First-principles data

crystal  symmetry  system  functional  remark  result  observed
Mg4Cu4As3P  I4mm  -  MACE-MPA-0 (machine-learned potential)  -  isotropic shear modulus μ (Hill approximation) 32.85 GPa; VRH-averaged elastic modulus E 87.39 GPa; frequency of the highest optical mode at Γ in the computed cell 267.9 cm^-1; formation energy referenced to the P4/nmm phases of MgCuAs and MgCuP 3.366 meV per atom; polycrystalline Poisson's ratio ν (Hill average) 0.330; vL (polycrystal) 5.021 km s⁻¹  -
rhombohedral Mg₂Cd₃Se₅  R3̄m  +3.6% shear strain between [1-100] and [11-20]  DD-r2SCANH  -  computed bandgap 1.4 eV  -
NiCuP2  P-3m1  -  HSE06  -  near-Fermi-level density of states (DOS, window half-width ≈ 0.2 eV) 0.219 states/eV per atom; mean Fermi speed 8.575 10⁵ m/s  -
CaBeSi2As4  I-4  -  HSE06  -  computed bandgap 1.5 eV  -
3R-molybdenum disulphide  -  at 1 GPa  optPBE-vdW  -  cell volume per atom 18 Å³ per atom  MoS2 (R3m) at ambient pressure: volume = 17.73 Å³/atom (diffraction)
rhombohedral In₄GaPSb₄  R3m  -  MS-B86bl  -  near-Fermi-level density of states (DOS, window half-width ≈ 0.2 eV) 0.082 states/eV per atom  -
tetragonal BeHg₂Zn₂Se₅  I4̄m2  +2.4% uniaxial strain along [100], other dimensions held  N12-SX  -  computed bandgap 1.3 eV  -
tetragonal Au₂ZnGeTe₄  I4̄  -  PBEsol  without LO-TO splitting  highest-frequency Γ mode without LO–TO splitting 206 cm^-1  -
tetragonal Sc₃TiAu₄  P4/mmm  -  PBEsol  -  heat of formation -0.7 eV atom⁻¹  -
rhombohedral Mg₂Pb₃S₃Se₂  R3̄m  -  PET-MAD-S 1.6 (machine-learned potential)  -  lowest ω_opt(Γ) (< 0 if imaginary) 33.97 cm^-1  -
monoclinic W₂VS₃Se₃  Cm  -  HSE06+D3(BJ)  -  near-Fermi-level density of states (DOS, window half-width ≈ 0.2 eV) 0.261 states/eV per atom  -
orthorhombic Hf₂Mo  Cmcm  +2% uniaxial strain along [010], other dimensions held  v2-sregTM  -  near-Fermi-level density of states (DOS, window half-width ≈ 0.2 eV) 1.152 states/eV per atom  -